compound, space group, case, functional, result, experiment
bismuth(III) arsenate (BiAsO₄), I4₁/amd, temperature: 300, DFT-r2SCAN, "κL,c(300 K) from DFT (r2SCAN) + phonon BTE 4.27 W/mK", -
zinc monoarsenide (ZnAs), P2₁/c, -, DFT-HSE06, magnetic moment per atom 0.00 Bohr magnetons per atom, -
ScHfTi, P-6m2, -, DFT-r2SCAN, elastic shear modulus 58 GPa; tensile modulus 139 GPa, -
Bi₂CdMnO₆, R3, -, "r2SCAN+U, at 0 K, by one route", spontaneous polarisation 89.1 μC cm⁻², -
FeNi4, I4/m, -, DFT-r2SCAN, average volume per atom 10.8 Å³/atom, -
2H-WSeS, P63mc, -, DFT-HSE06, computed minimum direct band gap 2.11 eV, "WSeS (alloy, P63/mmc): optical gap = 1.77 eV (1 layer, micro-photoluminescence peak)"
Cu3Ti2Ta2O12, Pn-3, -, r2SCANh, maximum local magnetic moment 0.71 μ_B; saturation magnetic polarisation Js 0.00 T; FM stabilisation energy against the most favourable competing order -4 meV per magnetic atom, -
BaSrTh₂V₄O₁₂, Pm, -, DFT-r2SCAN, average volume per atom 12.2 Å³/atom, -